Simulation summary

As measured, PbSe (Fm-3m) has a smallest direct gap of 0.29 eV (rocksalt, 300 K). At the r²SCAN level, rock-salt PbSe in Fm-3m shows a theoretical least direct gap of 0.66 eV.
As measured, Sn2P2O7 (amorphous) has a density of 4.009 g/cm³ (289.6 K, amorphous powder). According to HSE, alpha-Sn2P2O7 in P21/c has a theoretical least direct gap of 4.79 eV, a theoretical band gap with spin-orbit coupling of 4.71 eV, a density of 3.80 g/cm³ and an energy above competing phases of 16 meV/atom.
At the HSE level, rhombohedral Sc2(CN2)3 (scandium carbodiimide) in R-3c shows a theoretical least direct gap of 4.75 eV, a density of 2.34 g/cm³ and an energy above competing phases of -26 meV/atom.
At the HSE level, Ag2HgSiSeS3 in Cm shows a theoretical least direct gap of 1.52 eV and a theoretical band gap with spin-orbit coupling of 1.33 eV.
Measurements on TlTe0.5S1.5 (Pnma) find a smallest direct gap of 1.61 eV (UV/Vis/NIR absorption). According to HSE, orthorhombic ordered TlTe0.5S1.5 in Pnma has a theoretical least direct gap of 1.91 eV and a theoretical band gap with spin-orbit coupling of 1.60 eV.
At the HSE level, rhombohedral Bi2Ba3Te2S4 in R-3m shows a theoretical least direct gap of 1.18 eV.
At the HSE level, monoclinic ZrCuLiTe3 in C2/m shows a theoretical least direct gap of 0.77 eV and a theoretical band gap with spin-orbit coupling of 0.55 eV.
According to HSE, monoclinic K2Mn2C12O12·2H2O in P21/c has a theoretical least direct gap of 3.69 eV.
According to HSE, tetragonal GaHg2AgSe4 in I-42m has a theoretical least direct gap of 0.60 eV and a theoretical band gap with spin-orbit coupling of 0.51 eV.
When SrHfO3 (Pnma) is measured, the band gap is 6.1 eV (film, spectroscopic ellipsometry). At the HSE level, tetragonal strontium hafnate shows a theoretical least direct gap of 5.78 eV.
At the HSE level, trigonal PbGe4O9 (lead tetragermanate) in P321 shows a theoretical least direct gap of 5.14 eV and a theoretical band gap with spin-orbit coupling of 4.72 eV.
According to HSE, CsTeSe3 in P21/c has a theoretical least direct gap of 1.70 eV and a theoretical band gap with spin-orbit coupling of 1.37 eV.
At the r²SCAN level, ZrV2Se4 in Cm shows a theoretical least direct gap of 0.53 eV.
According to HSE, CuBeGaSe3 in C2221 has a theoretical least direct gap of 2.15 eV and a theoretical band gap with spin-orbit coupling of 2.08 eV.
According to HSE, cubic pyrochlore calcium pyrotantalate has a theoretical least direct gap of 3.79 eV and a theoretical band gap with spin-orbit coupling of 3.75 eV.
In experiments on K2Cu2ThS4 (C2/m), the band gap is 2.17 eV (optical measurement). At the HSE level, K2Cu2ThS4 in C2/m shows a theoretical least direct gap of 2.09 eV, a density of 4.45 g/cm³ and an energy above competing phases of 2 meV/atom.